crystal  space group  case  theory  remark  result  experimental value
beta-CrPO4  Cmcm, no. 63  -  LDA  not the ground state; doubtful: it includes the strain energy of another functional's geometry  enthalpy of formation -2.37 eV atom⁻¹  -
trigonal Pd3CuSn4 intermetallic  P-3m1, no. 164  in the Au3CuSn4 lattice  r2SCAN  without LO-TO splitting  highest-frequency Γ mode without LO–TO splitting 198 cm^-1  -
rhombohedral cadmium bismuth tantalum oxide (Cd2BiTaO6)  R-3, no. 148  (0001) plane strained biaxially by -3%, remaining dimensions unchanged  MACE-MPA-0 (machine-learned potential)  -  E_strain 31.79 meV atom⁻¹; average of the two in-plane principal stresses (tension taken as positive) -12.92 GPa  -
tetragonal AlTaCo6 intermetallic  P4/mmm, no. 123  -  EAM (force field)  without LO-TO splitting  highest-frequency Γ mode without LO–TO splitting 324 cm^-1  -
Al2NP  P3m1  -  LDA  -  unit-cell parameter a 3.435 Å; unit cell dimension c 5.733 Å; ρ 2.804 g cm⁻³; mean nearest-neighbour distance 2.013 Å; distance from phosphorus to the closest atom in its first coordination shell 2.233 Å; longest center-to-vertex distance in the P coordination polyhedron 2.343 Å  -
rhombohedral ordered Ga0.5Al0.5As  R3m, no. 160  -  MACE-MPA-0+D3(BJ) (machine-learned potential)  -  V/N 22.8 A^3/atom  -
monoclinic Ge2OF2  C2/m, no. 12  (001) plane strained biaxially by -1.5%, remaining dimensions unchanged  vdW-DF-cx  -  E_strain 1.037 meV atom⁻¹; average of the two in-plane principal stresses (tension taken as positive) -0.782 GPa  -
Zn5S3Se2  R3m  -  PBEsol  -  unit-cell parameter a 3.865 Å; unit cell dimension c 47.48 Å; ρ 4.712 g cm⁻³; mean nearest-neighbour distance 2.350 Å  -
half-Heusler YPtBi  -  -  revPBE  -  bulk modulus 83 GPa  -
Nb2AlC MAX phase  P63/mmc  -  PBEsol  -  V/N 14.3 A^3/atom  -
cubic barium zirconium titanium oxide (Ba2ZrTiO6)  Fm-3m, no. 225  -  PBEsol  -  calculated band gap 2.39 eV  Ba2ZrTiO6 (alloy, Pm-3m): band gap = 3.3 eV (diffuse reflectance)
TaSi5Ge6  P-4m2  -  PET-OMAD-S (machine-learned potential)  -  enthalpy of formation 0.23 eV atom⁻¹  -
tetragonal Co3Pt2Cu3 intermetallic  P4mm, no. 99  shear strain of +5.4% between the [001] and [110] directions  AM05  -  magnetic moment per atom 0.75 μ_B/atom  -
orthorhombic lithium strontium germanide (LiSr2Ge3)  Pnnm, no. 58  -2% axial strain in the [010] direction  MACE-MPA-0 (machine-learned potential)  -  V/N 25.2 A^3/atom  -
alpha-Bi2SeO5  Aem2  -4.5% biaxial strain in the (100) plane, other dimensions held  LDA  -  electron band mass 0.73 mₑ  -
Hf4S7Se  P3m1  -  LDA  -  direction-averaged hole mass m_h (harmonic mean) 0.605 mₑ  -